Computed values

Au3AgIn (P3m1), (11-20)-oriented surface, 4.6 Å thin film; DFT (PBE); electron work function 4.68 eV
IrPd2NiGe2 (P-4m2), (001)-oriented surface, 12.9 Å thin film; DFT (PBE); electron work function 4.61 eV
niobium carbide, film, in (001) orientation,, around 11 angstroms thick, outermost niobium swapped out for vanadium; DFT (PBE); electron work function 4.36 eV
zincblende niobium nitride, (110)-oriented surface, 16.8 Å thin film; DFT-LDA; electron work function 4.50 eV [expt.: NbN (phase not stated): work function 3.92 eV]
VSe2 (P-3m1), sheet, 1 layer; r2SCAN+D3(BJ); electron work function 5.14 eV [expt.: VSe2 (P-3m1): work function 5 eV (film, 1 layer, 300 K, synchrotron photoemission)]
ordered Hf0.6Ti0.4N (C2/m), (100)-oriented surface, 18.2 Å thin film; r2SCAN meta-GGA; electron work function 4.15 eV
VS2, sheet; DFT (PBEsol); electron work function 5.98 eV
Sc2BC2, (110) film, about 9 Å thick; vdW-DF-C09; electron work function 3.30 eV
TiNbRu4Al2 (R-3m), (10-10)-oriented surface, 3.7 Å thin film; r2SCAN meta-GGA; electron work function 4.23 eV
LaNi2As2 (P4/nmm), (100) surface, 6.4 Å film; DFT (PBE); electron work function 3.89 eV
δ-WN (P-6m2), (11-20) surface, 5.7 Å film; DFT (PBEsol); electron work function 4.62 eV [expt.: WN (phase not stated): work function 5 eV (capacitor top electrode material)]
HfTiGeSi3 (C2), (100)-oriented surface, 6.4 Å thin film; DFT-LDA; electron work function 4.36 eV
CdI2-type nickel ditelluride, (11-20)-oriented surface, 9.7 Å thin film; r2SCAN meta-GGA; electron work function 4.76 eV [expt.: NiTe2 (P-3m1): work function 4.5 eV (single crystal, (0001) face, 300 K, low-energy cutoff in two-photon photoemission)]
Bi2Te3, Br substituting for Te (3-fold site) in a sheet, 8.33% Br; DFT (PBEsol) (remark: doubtful); electron work function 4.23 eV
2H-niobium disulfide, 2D sheet, thickness 1 layer; vdW-DF-C09; electron work function 6.15 eV
tetragonal tungsten disilicide, (001)-oriented surface, 3.9 Å thin film; r2SCAN+SOC; electron work function 4.57 eV [expt.: WSi2 (I4/mmm): work function 4.62 eV]